First-principles data

[r²SCAN] BiCrTb3Nd3Te (P-6): mean atomic volume = 30 A^3/atom
[r²SCAN+U] Mo3Fe2O8 (P63mc): mean atomic volume = 11 A^3/atom [lab value: volume 11.16 Å³/atom (diffraction)]
[r²SCAN] In3FeCaO4 (Cm): mean atomic volume = 14 A^3/atom
[r²SCAN] K4Si2OHF11 (P212121): mean atomic volume = 14 A^3/atom
[r²SCAN] TaTiTbN4 (Pnma): mean atomic volume = 12 A^3/atom
[r²SCAN] TaTiAlN4 (Imma): mean atomic volume = 11 A^3/atom
[r²SCAN+rVV10] RaRhCuH6 (P21/c): mean atomic volume = 11 A^3/atom
[r²SCAN] vanadium oxyphosphate (Ama2): mean atomic volume = 16 A^3/atom [lab value: VO(PO4) (Pnma): volume 11.87 Å³/atom (diffraction)]
[r²SCAN] Sr7Ta4V2O21 (R32): mean atomic volume = 13 A^3/atom
[r²SCAN] K2Ni2P3O12 (P212121): mean atomic volume = 12 A^3/atom
[r²SCAN] In2Sc2N3 (P-3m1), without spin polarization: mean atomic volume = 14 A^3/atom
[r²SCAN] Ru3MnCr2Ba3H18 (Cc): mean atomic volume = 11 A^3/atom
[r²SCAN+rVV10] ZrScLiON2 (Imm2): mean atomic volume = 11 A^3/atom
[r²SCAN] HfMn3SrN5 (R3m): mean atomic volume = 11 A^3/atom
[HSE] Sc2YN3 (P-3m1): mean atomic volume = 12 A^3/atom
[r²SCAN+rVV10] Sc2Te3 (P21/m): mean atomic volume = 30 A^3/atom [lab value: Sc2Te3 (Fddd): volume 29.41 Å³/atom (298 K, diffraction)]
[r²SCAN+rVV10] ZrOSe (P4/nmm): mean atomic volume = 15 A^3/atom
[r²SCAN] CrV3Ba2As4 (P42/mcm): mean atomic volume = 22 A^3/atom
[r²SCAN+rVV10] Zn3HgSe3S (Cm): mean atomic volume = 23 A^3/atom
[r²SCAN] Mn3ScSi (Pm): mean atomic volume = 16 A^3/atom
[r²SCAN] GaTi4B6 (Pmmm): mean atomic volume = 10 A^3/atom
[r²SCAN] Co2Th (I41/amd): mean atomic volume = 19 A^3/atom
[r²SCAN] Ba2GdRuO6 (Fm-3m): mean atomic volume = 15 A^3/atom
[r²SCAN] HgCeRbO3 (C2/m): mean atomic volume = 19 A^3/atom